* rhombohedral CrVO₃ (space group R3c, #161): r2SCAN+U calculated least direct gap 1.56 eV
* monoclinic CaFeO(AsO₄) (space group C2/c, #15): r2SCAN+rVV10 spin polarisation of a current along its best direction 0.0 %, largest altermagnetic splitting 0.00 eV, mean altermagnetic splitting 0.000 eV, lead of the best altermagnetic order over the best other -6.2 meV per magnetic atom
* tetragonal TlAuS₂ (space group P4/mbm, #127): HSEsol calculated band gap 0.41 eV
* rhombohedral LaNi₂Zn (space group R-3m, #166): r2SCAN bulk modulus 105 GPa
* orthorhombic ZrSi₂N₄ (space group Imma, #74): PBE volume 10.3 Å³/atom
* Ba2Ag2FeO2Se2 (space group I4/mmm): PBEsol largest atomic moment 3.15 μB, magnetisation 0.00 T
* monoclinic Ba₂FeSiO₆ (space group P2₁, #4): r2SCAN volume 16.5 Å³/atom
* monoclinic LiH₂PO₄ (space group P2₁, #4): r2SCAN volume 9.5 Å³/atom [experiment: LiH2PO4 (Pna21): volume = 10.29 Å³/atom (diffraction)]
* hexagonal Zr₂HgC (space group P6₃/mmc, #194): r2SCAN shear modulus 62 GPa, Young's modulus 159 GPa
* orthorhombic Ba₃SnO₄(O₂) (space group Cmmm, #65): HSE06 formation energy -2.22 eV/atom
* ZrOF (space group P4/mmm): r2SCAN density 5.23 g/cm³, cohesive energy 6.57 eV/atom, states at Fermi level 0.307 per eV per atom
* fergusonite LuTaO₄ (space group C2/c, #15): r2SCAN volume 11.9 Å³/atom [experiment: LuTaO4 (P2/c): volume = 11.92 Å³/atom (diffraction)]
* monoclinic Rb₃(OH)₃·2H₂O (space group Pm, #6): r2SCAN+rVV10, from the elastic constants longitudinal sound speed of a polycrystal 3.38 km/s, shear sound speed of a polycrystal 1.74 km/s, Debye temperature from the elastic constants 244 K
* monoclinic LiMgBO₃ (space group Cm, #8): r2SCAN volume 9.4 Å³/atom
* tetragonal FeO (space group I-4m2, #119): r2SCAN+U formation energy -1.37 eV/atom [experiment: FeO (Fm-3m): formation enthalpy = -272 kJ/mol, or -1.41 eV/atom (powder, tabulated thermochemical value)]
* Ti3CN (space group Imm2): r2SCAN density 4.79 g/cm³, energy above competing phases 31 meV/atom, cohesive energy 6.58 eV/atom, states at Fermi level 0.38 per eV per atom
* monoclinic NaMnF₄ (space group C2/m, #12): r2SCAN+rVV10 energy above competing phases 20 meV/atom
* calcite-type MnCO₃: r2SCAN+U shear modulus 47 GPa, Young's modulus 124 GPa
* CrAsO4 (space group I41md): PBE0 magnetic moment 0.00 μB/atom
* Ca6BiO8 (space group Fm-3m): r2SCAN volume 14.9 Å³/atom
* tetragonal Mg₃Au₂In₃ (space group P4/mmm, #123): PBE volume 21.9 Å³/atom
* tetragonal Nb₂Re (space group I4/mmm, #139): r2SCAN bulk modulus 240 GPa
* VWN2 (space group P63/mmc): r2SCAN magnetic moment 0.00 μB/atom
* tetragonal Mn₂CrCl₆ (space group P4₂/mnm, #136): r2SCAN+U largest atomic moment 4.45 μB, magnetisation 0.00 T, lead of parallel spins over the best other order -23 meV per magnetic atom